ordered Hg0.5Cd0.25Zn0.25S (I-42m, #121) by DD-r2SCANH with spin-orbit coupling => theoretical band gap 1.57 eV
Mg2CdTe3 (I-4m2, #119) by r2SCAN+rVV10 => bulk modulus 40 GPa
GeAs4Se4 (P-3m1, #164) by r2SCAN with spin-orbit coupling => inversion energy by r2SCAN (negative if inverted) -0.29 eV
Ca6Al7O16 (I-43d) by DFT (r2SCAN) => free path beyond which half of the heat is carried at 300 K by the Boltzmann equation in r2SCAN 82.2 nm, share of the heat-carrying phonons' scattering that is by four-phonon collisions at 300 K by the Boltzmann equation in r2SCAN 3.2 %
GdNbO4 (I41/a, #88), temperature: 300, grain: 20 by Boltzmann equation in PET-OMat, on a structure that the potential relaxed and DFT didn't => share of the lattice thermal conductivity that is tunnelling between modes at 300 K by the Boltzmann equation in a learned potential 12.65 %, share of the heat-carrying phonons' scattering that is by four-phonon collisions at 300 K by the Boltzmann equation in a learned potential 6.0 %, free path beyond which half of the heat is carried at 300 K by the Boltzmann equation in a learned potential 10.3 nm, lattice thermal conductivity along a at 300 K by the Boltzmann equation in a learned potential 4.06 W/(m K), lattice thermal conductivity along b at 300 K by the Boltzmann equation in a learned potential 4.06 W/(m K), lattice thermal conductivity along c at 300 K by the Boltzmann equation in a learned potential 2.40 W/(m K)
Mg2Ge3O8 (P4332) by DFT (r2SCAN) => electronic permittivity 3.23, lowest optical vibration at Γ 120 cm⁻¹, highest vibration at Γ, with the longitudinal shift 798 cm⁻¹
Ruddlesden-Popper Sr3Mo2O7 (I4/mmm) by DFT (r2SCAN) => bulk modulus 159 GPa
TiAlGe (I41/amd, #141) by DFT (r2SCAN) => density 5.19 g/cm³, energy above competing phases 46 meV/atom, cohesive energy 4.50 eV/atom, states at Fermi level 0.39 per eV per atom
MnAu3Al (P21/m, #11) by DFT (r2SCAN) => density 13.62 g/cm³, energy above competing phases 9 meV/atom, cohesive energy 3.74 eV/atom, states at Fermi level 0.26 per eV per atom
Y4InN3 (P63/mmc, #194) by DFT (r2SCAN) => volume 17.9 Å³/atom
Ti8C3N4 (C2/m, #12) by r2SCAN with the coupling to phonons => Sommerfeld coefficient γ in r2SCAN, with any correction for spin-orbit coupling 11.76 mJ/(mol K²)
Cu2BeSiTe4 (I-42m, #121) by r2SCAN+rVV10 => volume 24.8 Å³/atom
ordered In0.5GaAl0.5O3 (Pna21, #33) by DFT-PBEsol => formation energy -2.12 eV/atom
fcc Sr(110) slab by DFT (r2SCAN) => work function 2.63 eV; vs measured: Sr (Fm-3m): work function 2.74 eV (approximate, photoelectric threshold)
orthorhombic SiS2 by HSE06+D3 => volume 23.2 Å³/atom; vs measured: volume 24.65 Å³/atom (diffraction)
ScTiGe4(015) slab (Amm2, #38) by DFT (r2SCAN) => surface energy 1.20 J/m2
Ba2CuIrO6 (I4/m, #87) by DFT (r2SCAN) => bulk modulus 123 GPa
ThIr2Si2 (P4/nmm), (104) surface by DFT (r2SCAN) => surface energy 1.89 J/m2
CdAlSbTe (R3m, #160) by AMSET without the carriers' screening of phonons (r2SCAN's bands fitted to HSE06's, with spin-orbit coupling) => Seebeck coefficient with 10¹⁹ electrons per cm³ at 600 K by AMSET -141 μV/K, rate at which polar phonons scatter electrons in the pure crystal at 600 K 28.8 per ps, share of polar phonons in the pure crystal's scattering of electrons at 600 K 93 %
MgAl2Si2O8 (P-1, #2) by r2SCAN+rVV10 => density 2.84 g/cm³, energy above competing phases 52 meV/atom, cohesive energy 6.37 eV/atom
Zr3Ru(321) slab (I-42m, #121) by DFT (r2SCAN) => surface energy 1.80 J/m2
stannite Cu2BeSnS4 by Boltzmann equation in r2SCAN => share of the lattice thermal conductivity that is tunnelling between modes at 300 K by the Boltzmann equation in r2SCAN 1.85 %, ratio of the best direction's lattice thermal conductivity to the worst's at 300 K by the Boltzmann equation in r2SCAN 1.07, lattice thermal conductivity in its worst direction at 300 K by the Boltzmann equation in r2SCAN 6.87 W/(m K), mean width of the phonons, as a share of their frequency, at 300 K by the Boltzmann equation in r2SCAN 2.26 %, mean lattice thermal conductivity in r2SCAN at 300 K 7.2 W/(m K)
ZrSn4O10 (P-1, #2) by DFT (r2SCAN) => shear modulus 97 GPa, Young's modulus 252 GPa
Y3AuO (Pnma, #62) by r2SCAN+rVV10 => formation energy -1.73 eV/atom